Computed values

- Cs3Sr2Cl7 in I4/mmm: an estimate of Ce³⁺'s light (r2SCAN+U ΔSCF and a learned potential's force constants) (remark: in a strongly distorted host) estimated ΔE$_{Stokes}$(Ce³⁺) 0.22 eV, estimated bandwidth of each component of the Ce³⁺ emission doublet at room temperature 184 meV
- YAlSiO5 in Pbam: an estimate of Ce³⁺'s light (r2SCAN+U ΔSCF and a learned potential's force constants) estimated ΔE$_{Stokes}$(Ce³⁺) 0.21 eV, estimated bandwidth of each component of the Ce³⁺ emission doublet at room temperature 203 meV
- NaGdI$_4$ in P2/c: an estimate of Ce³⁺'s light (r2SCAN+U ΔSCF and a learned potential's force constants) estimated ΔE$_{Stokes}$(Ce³⁺) 0.12 eV, estimated bandwidth of each component of the Ce³⁺ emission doublet at room temperature 134 meV
- Na$_3$GdI$_6$ in C2: an estimate of Ce³⁺'s light (PBEsol ΔSCF and a learned potential's force constants) estimated ΔE$_{Stokes}$(Ce³⁺) 0.14 eV, estimated bandwidth of each component of the Ce³⁺ emission doublet at room temperature 144 meV
- SrMgP2O7 in P21/c: an estimate of Ce³⁺'s light (r2SCAN+U ΔSCF and a learned potential's force constants) estimated ΔE$_{Stokes}$(Ce³⁺) 0.43 eV, estimated bandwidth of each component of the Ce³⁺ emission doublet at room temperature 257 meV
- Cs3Sr2Br7 in I4/mmm: an estimate of Ce³⁺'s light (r2SCAN+U ΔSCF and a learned potential's force constants) (remark: in a strongly distorted host) estimated ΔE$_{Stokes}$(Ce³⁺) 0.16 eV, estimated bandwidth of each component of the Ce³⁺ emission doublet at room temperature 155 meV
- Sr$_4$SnO$_6$ in R$\bar{3}$c: an estimate of Ce³⁺'s light (r2SCAN+U ΔSCF and a learned potential's force constants) estimated ΔE$_{Stokes}$(Ce³⁺) 0.34 eV, estimated bandwidth of each component of the Ce³⁺ emission doublet at room temperature 248 meV
- Sr2BN2F in Pnma: an estimate of Ce³⁺'s light (r2SCAN+U ΔSCF and a learned potential's force constants) estimated ΔE$_{Stokes}$(Ce³⁺) 0.52 eV, estimated bandwidth of each component of the Ce³⁺ emission doublet at room temperature 293 meV
- BaZn$_2$O$_3$ in Immm: an estimate of Ce³⁺'s light (r2SCAN+U ΔSCF and a learned potential's force constants) estimated ΔE$_{Stokes}$(Ce³⁺) 0.23 eV, estimated bandwidth of each component of the Ce³⁺ emission doublet at room temperature 195 meV
- Gd$_3$YO$_6$ in R$\bar{3}$: an estimate of Ce³⁺'s light (r2SCAN+U ΔSCF and a learned potential's force constants) estimated ΔE$_{Stokes}$(Ce³⁺) 0.30 eV, estimated bandwidth of each component of the Ce³⁺ emission doublet at room temperature 238 meV
- KSr$_2$Si$_4$O$_{10}$F in P$\bar{1}$: an estimate of Ce³⁺'s light (r2SCAN+U ΔSCF and a learned potential's force constants) estimated ΔE$_{Stokes}$(Ce³⁺) 0.40 eV, estimated bandwidth of each component of the Ce³⁺ emission doublet at room temperature 249 meV
- SrY$_2$F$_8$ in C2/m: an estimate of Ce³⁺'s light (PBEsol ΔSCF and a learned potential's force constants) estimated ΔE$_{Stokes}$(Ce³⁺) 0.16 eV, estimated bandwidth of each component of the Ce³⁺ emission doublet at room temperature 162 meV